Computed values

2H-SiGe | Tersoff (force field) | G_VRH 56.95 GPa | Young's modulus (Voigt–Reuss–Hill average) 140.1 GPa | energy relative to the Cm phase 0.32 meV per atom
bcc Fe (Im-3m) | EAM (force field) | G_VRH 80.38 GPa | Young's modulus (Voigt–Reuss–Hill average) 207.7 GPa | elastic stiffness c11 227.7 GPa | elastic stiffness c12 135.8 GPa | elastic stiffness c44 116.8 GPa; vs expt.: shear modulus = 80.26 GPa (alpha, bcc), Young's modulus = 211.4 GPa (bcc), C11 = 237 GPa (bcc, 250 K), C12 = 136 GPa (bcc, single crystal, 298 K), C44 = 117 GPa (298 K, ambient conditions)
WMoN2 (P-3m1) | MACE-MPA-0 (machine-learned potential) | G_VRH 221.4 GPa | Young's modulus (Voigt–Reuss–Hill average) 570.7 GPa | elastic stiffness c11 727.1 GPa | elastic stiffness c12 348.9 GPa | elastic stiffness c13 242.9 GPa | elastic stiffness c33 938.2 GPa
YCuOSe (R3m) | MACE-MPA-0 (machine-learned potential) | G_VRH 20.44 GPa | Young's modulus (Voigt–Reuss–Hill average) 56.29 GPa | elastic stiffness c11 164.7 GPa | elastic stiffness c12 108.4 GPa | elastic stiffness c13 38.17 GPa | elastic stiffness c33 78.04 GPa
CdAs2O6 (P-31m) | vdW-DF | G_VRH 57.90 GPa | Young's modulus (Voigt–Reuss–Hill average) 149.6 GPa | elastic stiffness c11 268.3 GPa | elastic stiffness c12 113.7 GPa | elastic stiffness c13 60.51 GPa
LuFeCrO4 (R3m) | CHGNet 0.3.0 (machine-learned potential) | G_VRH 29.89 GPa | Young's modulus (Voigt–Reuss–Hill average) 83.12 GPa | elastic stiffness c11 180.7 GPa | elastic stiffness c12 145.7 GPa | elastic stiffness c13 80.00 GPa | elastic stiffness c33 178.2 GPa
LiMn2Se4 (Fd-3m) | SevenNet-0 (machine-learned potential) | G_VRH 11.27 GPa | Young's modulus (Voigt–Reuss–Hill average) 30.28 GPa | elastic stiffness c11 43.99 GPa | elastic stiffness c12 26.51 GPa | elastic stiffness c44 13.35 GPa | ν (Hill average) 0.344
In2GaAl2N5 (R3m) | PET-MAD-S 1.6 (machine-learned potential) | G_VRH 83.68 GPa | Young's modulus (Voigt–Reuss–Hill average) 216.0 GPa | elastic stiffness c11 302.5 GPa | elastic stiffness c12 108.3 GPa | elastic stiffness c13 89.08 GPa | elastic stiffness c33 374.8 GPa
PdCoSi2 (P21/m) | MACE-MPA-0 (machine-learned potential) | G_VRH 67.93 GPa | Young's modulus (Voigt–Reuss–Hill average) 179.1 GPa
Y2ScInN4 (Cccm) | PET-OMat-S+D3(BJ) (machine-learned potential) | G_VRH 110.7 GPa | Young's modulus (Voigt–Reuss–Hill average) 271.7 GPa | max. Γ phonon freq. (computed cell) 599.0 cm^-1 | energy difference ΔE with respect to the I-4m2 ordered configuration -4.847 meV per atom | ν (Hill average) 0.227 | longitudinal sound velocity vl (polycrystalline) 7.126 km/s
fluorite-type AuAl2 | PET-OMat-S (machine-learned potential) | G_VRH 3.26 GPa | Young's modulus (Voigt–Reuss–Hill average) 9.64 GPa | elastic stiffness c11 80.29 GPa | elastic stiffness c12 78.36 GPa | elastic stiffness c44 6.88 GPa | ν (Hill average) 0.480
Ni4SiGe3 (Pmn21) | PET-OMat-S (machine-learned potential) | G_VRH 54.36 GPa | Young's modulus (Voigt–Reuss–Hill average) 144.3 GPa | ν (Hill average) 0.328 | longitudinal sound velocity vl (polycrystalline) 5.311 km/s | polycrystalline transverse sound velocity 2.688 km/s | elastic-constant Debye temperature TD 379.0 K
BaSr2Hf3O9 (P-3m1) | MACE-MPA-0+D3(BJ) (machine-learned potential) | G_VRH 99.68 GPa | Young's modulus (Voigt–Reuss–Hill average) 249.6 GPa | elastic stiffness c11 297.7 GPa | elastic stiffness c12 98.11 GPa | elastic stiffness c13 109.0 GPa | elastic stiffness c33 282.7 GPa
GaB5N5P (P3m1) | PET-OMat-S (machine-learned potential) | G_VRH 190.2 GPa | Young's modulus (Voigt–Reuss–Hill average) 457.2 GPa | elastic stiffness c11 461.0 GPa | elastic stiffness c12 119.4 GPa | elastic stiffness c13 112.2 GPa | elastic stiffness c33 731.2 GPa
BaTiO3 (Pm-3m), on the lattice of SrTiO3 | PET-MAD-S 1.6+D3(BJ) (machine-learned potential) | G_VRH 142.8 GPa | Young's modulus (Voigt–Reuss–Hill average) 354.7 GPa | elastic stiffness c11 412.4 GPa | elastic stiffness c12 137.7 GPa | elastic stiffness c44 146.5 GPa; vs expt.: unstrained BaTiO3 (cubic, Pm-3m): Young's modulus = 120 GPa (ceramic, above Tc), C11 = 214 GPa, C12 = 140 GPa, C44 = 108 GPa (single crystal, paraelectric phase); unstrained BaTiO3 (tetragonal, P4mm): shear modulus = 67 GPa (polycrystal, 293 K, isotropic average from single-crystal data)
Sc3BSn (Pm-3m) | PET-OMAD-S (machine-learned potential) | G_VRH 68.47 GPa | Young's modulus (Voigt–Reuss–Hill average) 161.6 GPa | elastic stiffness c11 198.2 GPa | elastic stiffness c12 27.01 GPa | elastic stiffness c44 58.96 GPa | ν (Hill average) 0.180
GaP (P-6m2) | PET-OMAD-S (machine-learned potential) | G_VRH 21.62 GPa | Young's modulus (Voigt–Reuss–Hill average) 59.65 GPa | relative energy vs. the sphalerite-type polymorph 477.4 meV per atom | ν (Hill average) 0.379 | longitudinal sound velocity vl (polycrystalline) 4.768 km/s | polycrystalline transverse sound velocity 2.103 km/s; vs expt.: GaP (F-43m): shear modulus = 56.5 GPa, Young's modulus = 140 GPa, Poisson's ratio = 0.31 (single crystal), longitudinal speed of sound = 6.3 km/s, transverse speed of sound = 3.75 km/s
Rb2TaNbO6 (Fm-3m) | GGA-PBE | G_VRH 120.1 GPa | Young's modulus (Voigt–Reuss–Hill average) 293.9 GPa | elastic stiffness c11 370.7 GPa | elastic stiffness c12 80.63 GPa | elastic stiffness c44 105.8 GPa
Hg2SSe (P63mc) | GGA-PBE | G_VRH 14.00 GPa | Young's modulus (Voigt–Reuss–Hill average) 38.12 GPa | elastic stiffness c11 65.23 GPa | elastic stiffness c12 38.96 GPa | elastic stiffness c13 31.44 GPa | elastic stiffness c33 77.26 GPa
BaCd2Sb2 (P-3m1) | CHGNet 0.3.0 (machine-learned potential) | G_VRH 0.65 GPa | Young's modulus (Voigt–Reuss–Hill average) 1.92 GPa | elastic stiffness c11 24.54 GPa | elastic stiffness c12 23.12 GPa | elastic stiffness c13 16.32 GPa | elastic stiffness c33 13.31 GPa
Y2Al5In (I4/mmm) | MACE-MPA-0 (machine-learned potential) | G_VRH 50.35 GPa | Young's modulus (Voigt–Reuss–Hill average) 121.1 GPa | elastic stiffness c11 139.6 GPa | elastic stiffness c12 24.14 GPa | elastic stiffness c13 40.35 GPa | elastic stiffness c33 121.8 GPa
rhombohedral perovskite KNbO3 | WC | G_VRH 58.10 GPa | Young's modulus (Voigt–Reuss–Hill average) 153.8 GPa | ν (Hill average) 0.323 | longitudinal sound velocity vl (polycrystalline) 6.915 km/s | polycrystalline transverse sound velocity 3.534 km/s | elastic-constant Debye temperature TD 503.3 K
Ti2Co3Al3 (P-4m2) | PET-OMat-S (machine-learned potential) | G_VRH 51.27 GPa | Young's modulus (Voigt–Reuss–Hill average) 137.5 GPa | elastic stiffness c11 169.2 GPa | elastic stiffness c12 143.8 GPa | elastic stiffness c13 114.5 GPa | elastic stiffness c33 212.2 GPa
InN | GGA-PBE (remark: doubtful) | G_VRH 52.29 GPa | Young's modulus (Voigt–Reuss–Hill average) 137.6 GPa | elastic stiffness c11 200.8 GPa | elastic stiffness c12 97.14 GPa | elastic stiffness c13 77.77 GPa | elastic stiffness c33 210.4 GPa; vs expt.: C12 = 104 GPa (wurtzite, 300 K); InN (P63mc): C11 = 225 GPa (film, grazing-incidence inelastic x-ray scattering), C13 = 108 GPa (film, grazing-incidence inelastic x-ray scattering), C33 = 265 GPa (film, grazing-incidence inelastic x-ray scattering)